Computed values

* Hf5Pd3 in P63/mcm, (11-22) face: r²SCAN surface energy per unit area 1.7 J m⁻²
* YAl3Se6 in P-31c: an estimate of Ce³⁺'s light (r²SCAN+U ΔSCF and a learned potential's force constants, scaled to measurement) predicted energy of the 5d–4f luminescence of Ce³⁺ 2.75 eV
* MgZn3Te4 in I-42m: HSE calculated band-gap energy 2.5 eV; vs observed: MgZn3Te4 (alloy, F-43m): band gap 2.4 eV (UV-vis-NIR transmittance)
* MnCoB2 in P-1: r²SCAN atomic volume 8 A^3/atom
* CoAl3O6 in Pc: r²SCAN formation energy per atom -2.8 eV/atom
* NaCa2CoN3 in Cmcm: r²SCAN formation energy per atom -0.6 eV/atom
* Be15Al4O21 in Cm: r²SCAN magnetic moment per atom 0.0 μB per atom
* lithium selenogallate in P2/m, (001) face: r²SCAN+rVV10 surface energy per unit area 0.1 J m⁻²
* K10H(CH3)(CN2)4 in P-1: r²SCAN+rVV10 atomic volume 17 A^3/atom
* Ti2Mo4CoAl in R-3m: r²SCAN maximum magnetic moment on an individual atom 1.56 μ_B, μ_0M 0.00 T, magnitude of the spin polarisation P at the Fermi energy 0.00 %, energy of the lowest non-ferromagnetic order relative to the ferromagnetic state -4 meV per magnetic atom
* Cs4Ti3Cl10 in Cmce: r²SCAN+U magnetic moment per atom 0.0 μB per atom
* TlZn7Be6PS13 in R3: r²SCANh calculated E_g (with SOC) 2.48 eV, crystal density 3.88 g/cm^3, decomposition energy (negative if stable) 120 meV per atom
* Ru(N2)2(CN)2 in Fmm2: r²SCAN magnetic moment per atom 0.0 μB per atom
* Sn2Nb2O7 in C2/c: r²SCAN+rVV10 K_0 95 GPa
* PdSn7Si16O48 in P2: r²SCAN atomic volume 12 A^3/atom
* Ba2Sr2Ga2TiTeO12 in R-3m: r²SCAN modulus of elasticity in shear 66 GPa, modulus of elasticity 173 GPa
* aluminium monoxycarbide in Pna21: QSGW with the vertex bandgap E_g (QSGW + vertex) 4.60 eV, E_g^dir (QSGW + vertex) 5.13 eV
* Sr3GeO5 in Pa-3: r²SCAN+rVV10 γ (most stable face and termination) 1.12 J m⁻²
* TlAlF6 in R-3: r²SCAN+rVV10 K_0 43 GPa
* NbZnAl2 in P4/mmm, compare: mixture: DFT-LDA DFT-LDA atomic volume 14.74 A^3/atom, LDA formation energy -0.308 eV/atom
* NaLaCuH5 in Ama2: HSE calculated E_g^dir 1.52 eV, calculated E_g (with SOC) 1.52 eV
* In(TeO4)(OH) in P-1: r²SCAN atomic volume 15 A^3/atom
* Cu2SiTe3 in Cc, (010) face: r²SCAN ionisation energy 4.6 eV
* Mg13Co3O16 in Pm-3m: HSE formation energy per atom -2.5 eV/atom